Computed values

DFT-PBEsol predicts that wolframite nickel(II) tungstate (at a pressure of 4 GPa) has a net spin moment of 0.33 Bohr magnetons per atom.
PET-OMat-S (machine-learned potential) predicts that CuCoRu2Nb4 (Amm2) (remark: without LO-TO splitting) has a highest Γ-point phonon frequency of 258 1/cm.
r²SCAN+D4 gives C8H6N2O2Se4 (P-1) a theoretical min. direct gap of 0.895 eV.
DFT-r2SCAN predicts that MgCaSrPAs (Cmc2_1) has a harmonic average of the effective mass of holes over crystal directions of 0.524 m0.
vdW-DF-C09 predicts that HfCdN2 (P3m1) has an elastic stiffness constant C13 of 98.45 GPa, an elastic stiffness constant C33 of 343.6 GPa, an elastic stiffness constant C44 of 8.45 GPa, a ν_VRH of 0.386, a longitudinal acoustic velocity (polycrystalline average) of 4.922 km/s and a polycrystalline transverse sound velocity of 2.123 km/s.
DFT-PBEsol predicts that B2AsN (P-4m2) has a mean atomic volume of 9.4 Å^3/atom.
DFT-HSE06 gives Mo2TiSi3C6 (P3m1) (remark: doubtful: the average over energy may be far from the value at the Fermi level itself, and can even change the other way) a density of states N(E) averaged over approximately EF ± 0.4 eV of 0.243 states/eV per atom.
PBEsol+DMFT gives Sn2GaNi4Sb (I4/mmm) a max. long-lived d moment (PM state) of 0.086 Bohr magnetons, a largest equal-time local magnetic moment of any d shell of 0.956 Bohr magnetons and a quasiparticle mass enhancement factor m*/mb of 1.231.
HISS gives In8RhU2 (P4/mmm) (remark: not the ground state) a density of states N(E) averaged over approximately EF ± 0.4 eV of 0.290 states/eV per atom, a spin polarization near the Fermi level of -7.41 % and a largest on-site spin moment of 2.666 Bohr magnetons. In the lab, In8RhU2 (P4/mmm) shows an ordered moment of 1.7 μB (single crystal, for U, single-crystal neutron diffraction).
SevenNet-0 (machine-learned potential) gives SrWO4 (strontium tungstate) (I4_1/amd) a mean atomic volume of 17.7 Å^3/atom.
DFT-PBEsol predicts that Ni2Pd2Ti3P4 (Pm) has a density of states N(E) averaged over approximately EF ± 0.4 eV of 0.441 states/eV per atom.
DFT-r2SCAN gives TlInCdGeTe4 (I222) a mean atomic volume of 32.4 Å^3/atom.